When C54-TiSi2 (pressure: 8 GPa) is calculated with WC, the density of electronic states g(E) within roughly 0.2 eV on either side of the Fermi level is 0.354 states/eV per atom.
We ran GGA-PBEsol on elpasolite Cs2NaYF6 and found that its electron effective mass is 0.45 m_e.
We ran RPBE on tetragonal Li2CaPbO4 in I-42m and found that its heat of formation is -1.79 eV atom⁻¹.
We ran HSE06@PBE on pyrite-type RuSe2 (pressure: 4.5 GPa) and found that its calculated lowest direct band-gap energy E_dir is 1.106 eV.
When MoCoCu2 in P4mm is calculated with r2SCAN meta-GGA, the density of electronic states g(E) within roughly 0.2 eV on either side of the Fermi level is 0.686 states/eV per atom, the average v_F is 3.363 10⁵ m/s, the direction-averaged Drude plasma frequency is 5.074 eV, the ħω_p,ab is 5.679 eV, the ħω_p,c is 3.568 eV and the direction-averaged ρλ is 10.05 10⁻¹⁶ Ω m².
When half-Heusler LiZnN is calculated with r2SCAN meta-GGA, the lattice parameter a is 4.868 angstrom, the density is 4.972 g/cm^3 and the ⟨d_NN⟩ is 2.108 angstrom. When it is measured, a = 4.9 Å and the density is 4.61 g/cm³ (antifluorite type).
We ran GGA-PBEsol on trigonal ScAgSe2 in P-3m1 (+1.5% (0001) biaxial strain) and found that its ε_⊥ (normal to the (0001) plane) is -1.342 %.
We ran GGA-PBEsol on orthorhombic OsB2 and found that its density of electronic states g(E) within roughly 0.2 eV on either side of the Fermi level is 0.204 states/eV per atom, its direction-averaged Drude plasma frequency is 4.575 eV and its direction-averaged ρλ is 15.09 10⁻¹⁶ Ω m².
We ran GGA-PBEsol on orthorhombic VWC in Pmn21 and found that its density of electronic states g(E) within roughly 0.2 eV on either side of the Fermi level is 0.510 states/eV per atom, its shear modulus (VRH average) is 167.1 GPa, its polycrystalline Young's modulus (Hill) is 424.1 GPa, its direction-averaged Drude plasma frequency is 4.832 eV, its direction-averaged ρλ is 9.849 10⁻¹⁶ Ω m² and its ν (Hill average) is 0.269.
When NiAs-type ScTe is calculated with GGA-PBEsol, the C13 is 65.17 GPa, the C33 is 111.8 GPa, the C44 is 68.44 GPa, the ν (Hill average) is 0.276, the longitudinal sound speed in the polycrystalline material is 4.536 km/s and the transverse wave speed c_T in a polycrystalline solid is 2.522 km/s.
When RuIr in P-3m1 is calculated with GGA-PBEsol, the heat of formation is -0.02 eV atom⁻¹.
When K2Te in Fm-3m (+2% biaxial strain in the (001) plane, other dimensions held) is calculated with DFT-LDA, the calculated lowest direct band-gap energy E_dir is 1.974 eV.
When rock-salt ZrN (ε = +1.5% along [110], all other strain components zero) is calculated with GGA-PBEsol, the ⟨d_NN⟩ is 2.276 angstrom, the min. N–1NN distance is 2.276 angstrom and the maximum distance from N to its first-shell neighbors is 2.293 angstrom.
When t-ZrO2 (pressure: 7.5 GPa) is calculated with GGA-PBEsol, the relative volume change is -3.595 %.
When AgAl3 in Pm-3m is calculated with DFT-LDA, the volume per atom is 16.0 A^3/atom.
We ran PET-OMAD-S (machine-learned potential) on matlockite-type SrFBr in P4/nmm and found that its shear modulus (VRH average) is 22.65 GPa, its polycrystalline Young's modulus (Hill) is 57.78 GPa, its C11 is 82.95 GPa, its C12 is 27.80 GPa, its C13 is 33.29 GPa and its C33 is 45.66 GPa. Experimentally, it has a C11 of 88.7 GPa, a C13 of 35 GPa and a C33 of 53.3 GPa.